DFT results

compound & space group & case & theory & remark & computed band gap [eV] & measured \\
\hline
4H-zinc(II) sulfide & - & - & PBE0 & - & 4.2 & band gap = 3.85 eV (4H) \\
GaB$_{2}$N$_{3}$ & Imm2 & - & HSE06@PBE & - & 4.2 & - \\
VPBr & P6$_{3}$mc & sheet, 2L & DFT-LDA & - & 0.0 & - \\
Na3LiCl4 & Pm-3m & - & DFT (PBEsol) & - & 5.2 & - \\
(110)-oriented elemental silicon surface & C2/m & film thickness: 10.2 Å, termination: H & DFT-LDA & - & 1.4 & bulk Si (crystalline, Fd-3m): band gap = 1.1 eV \\
barium titanium nickel antimonide (BaTiNi$_{2}$Sb$_{2}$) & R3m & (11$\bar{2}$0) surface plane, film thickness 6.4 Å & DFT (PBEsol) & doubtful: the gap is so narrow that the bands may be crossed or inverted & 0.0 & - \\
SnSi$_{2}$Ge & R3m & - & DFT (PBEsol) & - & 0.0 & - \\
CuTaS3 & Pnma & (001) surface, 11.7 Å film & HSE06 hybrid DFT & - & 1.2 & CuTaS3 (Pnma): optical gap = 1.0 eV (roughly, at an unstated temperature, by diffuse reflectance, on a powder) \\
(110)-oriented zinc-blende ZnTe surface & - & film thickness 6.6 Å & PBE0@PBE & - & 3.2 & bulk ZnTe (F-43m): band gap = 2.2 eV (approximate) \\
(0001)-oriented double hexagonal close-packed lanthanum metal surface & - & film thickness 21.2 Å & WC & - & 0.0 & bulk La (P63/mmc): band gap = 0 eV (a metal, no gap) \\
niobium vanadium selenide (NbV$_{3}$Se$_{8}$) & C2/m & - & HSE06 hybrid DFT & - & 0.0 & - \\
(100)-oriented cotunnite-type calcium dihydride surface & Pnma & film thickness 5.9 Å & HSE06@PBE & - & 4.4 & - \\
tungsten molybdenum silicide (WMoSi$_{4}$) & P2$_{1}$/m & (010) surface plane, film thickness 4.5 Å & rSCAN & - & 0.0 & - \\
Na$_{4}$Mg$_{2}$Se$_{3}$S & Fmm2 & - & PBE0 & - & 4.1 & - \\
(010)-oriented SiGe surface & Cm & film thickness: 6.0 Å, termination: H & HSEsol & - & 2.1 & Si0.5Ge0.5 (alloy, amorphous): optical gap = 1.43 eV (film, hydrogenated a-Si,Ge:H, about 50 at.% Ge, magnetron sputtered, Tauc plot) \\
lithium gallium ditelluride & - & (11-20) film, ~11 Å thick, indexed on the ordered crystal's axes, outermost Te replaced by Se & HSEsol & - & 1.4 & - \\